{"compound": "Li6Hg2O", "space_group": "Fm-3m", "method": "r2SCAN", "volume [Å^3/atom]": 16}
{"compound": "HgZnGe2As4", "space_group": "I-4", "method": "r2SCAN", "mass per unit volume [g cm⁻³]": 6.17, "decomposition energy (negative if stable) [meV atom⁻¹]": 32, "cohesive energy per atom [eV atom⁻¹]": 2.75, "N(EF) [per eV per atom]": 0.00}
{"compound": "Ti2Fe3Ir", "space_group": "P63/mmc", "method": "r2SCAN", "bulk modulus K [GPa]": 154}
{"compound": "RaSe2S", "space_group": "P-421m", "method": "r2SCAN+rVV10", "ΔHf [eV atom⁻¹]": -1.2}
{"compound": "Pd2AuTe6", "space_group": "P-31m", "system": "(0001) facet", "method": "optB86b-vdW", "surface energy per unit area [J m⁻²]": 0.4}
{"compound": "Cd2Sb2O7", "space_group": "Fd-3m", "method": "HSE06", "ΔHf [eV atom⁻¹]": -1.4}
{"compound": "AsTeSe", "space_group": "C2/m", "system": "(20-1) surface", "method": "RPBE", "remark": "on (20−1), C nearest to Te, O to As", "activation barrier Ea for dissociating gaseous CO2 on the surface, calculated with the RPBE functional [eV]": 2.533, "dissociative chemisorption energy of CO2 with fragments on neighbouring sites at the RPBE level [eV]": 2.28, "CO2 dissociation TS energy (RPBE) [eV]": 2.53}
{"compound": "CaAuBi", "space_group": "F-43m", "experiment": "volume = 26.80 Å³/atom (diffraction)", "method": "r2SCAN+rVV10", "volume [Å^3/atom]": 27}
{"compound": "Ta2Te", "space_group": "P21/m", "method": "r2SCAN", "volume [Å^3/atom]": 21}
{"compound": "In2SnSe4", "space_group": "C2/m", "method": "HSE06", "calculated band gap [eV]": 0.1}
{"compound": "Rb2SiP2", "space_group": "Ibam", "method": "HSE06", "volume [Å^3/atom]": 30}
{"compound": "Ir3Si", "space_group": "I4/mcm", "system": "(1 0 1) facet", "method": "RPBE", "adsorption energy of atomic nitrogen at the GGA-RPBE level [eV]": 0.03}
{"compound": "Al4SiC4", "space_group": "Pnma", "method": "r2SCAN", "G-modulus [GPa]": 135, "elastic modulus (E) [GPa]": 324}
{"compound": "PbMgO3", "space_group": "R-3", "method": "r2SCAN", "low-frequency dielectric constant": 13}
{"compound": "MgZnTeSe", "space_group": "R3m", "system": "neutral vacancy on the Se sublattice (VSe), under selenium-rich conditions", "method": "r2SCAN+rVV10", "formation energy E_f [eV]": 4.2}
{"compound": "ZnAl4S7", "space_group": "Pmn21", "method": "r2SCAN+rVV10", "net magnetization [μ_B/atom]": 0.0}